YTl<sub>2</sub>BiS<sub>4</sub> (P2/m, no. 10), Sn incorporated on the Bi sublattice (Sn<sub>Bi</sub>), 1 in 4 by r2SCAN+rVV10+SOC -> substitution energy 0.02 eV
eulytine (bismuth orthosilicate), Mg incorporated on the Si sublattice (Mg<sub>Si</sub>), 1 in 6 by DD-PBE0 -> calculated widest gap near the Fermi level 4.429 eV, calculated gap between filled and empty levels 0.947 eV, net spin moment of the cell 2 μB, largest spin moment on one atom 0.157 μB; vs experimental value: undoped Bi4Si3O12 (I-43d): optical gap = 4.35 eV (single crystal, transmission cut-off wavelength)
AgAu<sub>3</sub>GeSb<sub>3</sub> (Pm-3m, no. 221) by rMS-RPBEl (remark: doubtful: it includes the strain energy of another functional's geometry) -> energy of formation 0.01 eV/atom
(110)-oriented NbCo<sub>2</sub>Cu surface (Fm-3m, no. 225), 8.2 Å film by PET-OMat-S (machine-learned potential) -> surface energy 2.15 J/m2
MgCd<sub>2</sub>HgS<sub>4</sub> (Pm, no. 6), neutral H interstitial defect (H<sub>i</sub>), 32-atom cell, from the pure elements by SOGGA (remark: doubtful: it includes the strain energy of another functional's geometry) -> defect formation energy 1.11 eV
V2NiRu7Si6 (Fmm2) by PET-OMat-S (machine-learned potential) -> bulk modulus 229 GPa
Na<sub>3</sub>Fe<sub>3</sub>Se<sub>6</sub>H<sub>2</sub>O<sub>22</sub> (P1, no. 1), close pair by hybrid DFT (HSE06) -> calculated gap between filled and empty levels 1.115 eV, net spin moment of the cell 13 μB, largest spin moment on one atom 4.174 μB
TiSiO4 (F-43m), Nb substituting for Ti, 1 in 4 by DFT-PBEsol -> net spin moment of the cell 0.999 μB, largest spin moment on one atom 0.441 μB
BaCaZnIn (F-43m, no. 216) by DFT-PBEsol (remark: without LO-TO splitting) -> top optical phonon 135 cm-1
Ga<sub>3</sub>Al<sub>3</sub>NAs<sub>5</sub> (Pm, no. 6), neutral Ga on the Al site (Ga<sub>Al</sub>) (next to 1 N), 24-atom cell by DFT (r2SCAN) -> largest shift of a host atom 0.039 Å
AuGa<sub>2</sub>Se<sub>4</sub> (P-42m, no. 111), neutral Ga self-interstitial (Ga<sub>i</sub>), 28-atom cell by hybrid DFT (HSE06) -> density of states within about 0.4 eV of the Fermi level 0.206 states/eV per atom
Sn<sub>3</sub>Ge<sub>8</sub>Si<sub>3</sub> (Cm, no. 8), Ga incorporated on the Ge sublattice (Ga<sub>Ge</sub>) (site 5 of 8), 1 in 16 by DFT (r2SCAN) -> substitution energy -0.08 eV
SrCaGa4O8 (Imm2), neutral O vacancy (site 2 of 3), 28-atom cell by hybrid DFT (HSE06) -> calculated widest gap near the Fermi level 3.861 eV, calculated gap between filled and empty levels 3.861 eV
CdZn<sub>4</sub>Se<sub>3</sub>Te<sub>2</sub> (Imm2, no. 44) by mBEEF (remark: doubtful: it includes the strain energy of another functional's geometry) -> energy of formation -0.62 eV/atom
TiNb<sub>2</sub>Si<sub>2</sub> (P4/mbm, no. 127) by r2SCAN+SOC -> calculated band gap 0.00 eV
Mg<sub>2</sub>ZnCdSSe<sub>3</sub> (Cm, no. 8) by DFT (r2SCAN) -> energy of formation -1.16 eV/atom
K<sub>2</sub>NaRhH<sub>6</sub> (P-3m1, no. 164), Ba incorporated on the K sublattice (Ba<sub>K</sub>), 1 in 12 by hybrid DFT (HSE06) -> calculated widest gap near the Fermi level 4.040 eV, calculated gap between filled and empty levels 0.000 eV
Ag<sub>3</sub>Te (Pm-3m, no. 221), neutral vacant Te site (Va<sub>Te</sub>), 32-atom cell by OFR2 -> density of states within about 0.4 eV of the Fermi level 0.262 states/eV per atom
Ta4NbC4 (I4/m), (001) surface, 6.7 Å film by r2SCAN+SOC -> work function 3.55 eV
glaserite-type Rb<sub>3</sub>NaRu<sub>2</sub>O<sub>8</sub>, neutral vacant Rb site (Va<sub>Rb</sub>) (6-fold site), 42-atom cell by DFT (r2SCAN) -> mean outward shift of the defect site's first shell of neighbours 0.129 Å, largest shift of a host atom 0.130 Å
Ca<sub>4</sub>Ag<sub>4</sub>Te<sub>4</sub>ICl<sub>3</sub> (Cm, no. 8) by r2SCAN+D3(BJ) -> volume 28.4 Å³/atom
UCu2P2O10 (C2/m) by PBEsol+SOC -> calculated widest gap near the Fermi level 0.540 eV, calculated gap between filled and empty levels 0.461 eV
MnPdP (P31m, no. 157), neutral P on the Mn site (P<sub>Mn</sub>), 27-atom cell by DFT-PBEsol -> density of states within about 0.4 eV of the Fermi level 0.593 states/eV per atom, spin polarisation near the Fermi level -26.81 %, net spin moment of the cell 12.87 μB, largest spin moment on one atom 2.390 μB
TlCO2H, (001) film, about 9 Å thick by DFT (r2SCAN) -> ionization energy 6.48 eV